DFT results

Compound; Space group; System; Functional; Result; experiment
Ca2ScVO6; I4/m; +2% biaxial strain in the (001) plane, other dimensions held; hybrid DFT (HSE06); calculated Eg (direct) 2.800 eV; -
TiO2 (titania); P3_221; +2.4% biaxial strain in the (0001) plane; DFT (r2SCAN); calculated Eg (direct) 3.914 eV; unstrained TiO2 (anatase, I41/amd): smallest direct gap 3.98 eV (experiment quoted from earlier work)
GaAl2Sb3; Imm2; -; AM05; orientationally averaged effective hole mass (harmonic average) 0.115 m0; -
MnBr2 (manganese bromide); -; ultrathin sheet; hybrid DFT (HSE06); maximum atom-resolved spin moment 4.574 μ_B; -